[G0W0 from HSE06] CdIn2GeN4 (space group #82), start: HSE06: least direct gap by G0W0 from HSE06 = 1.27 eV, excess of the least direct gap over the band gap by G0W0 from HSE06 = 0.00 eV
[G0W0 from HSE06] beta-indium(II) selenide, start: HSE06: least direct gap by G0W0 from HSE06 = 1.23 eV, excess of the least direct gap over the band gap by G0W0 from HSE06 = 0.00 eV [experiment: band gap 1.34 eV (as the energy of the lowest free exciton, at 17 K, by optical absorption, on a single crystal)]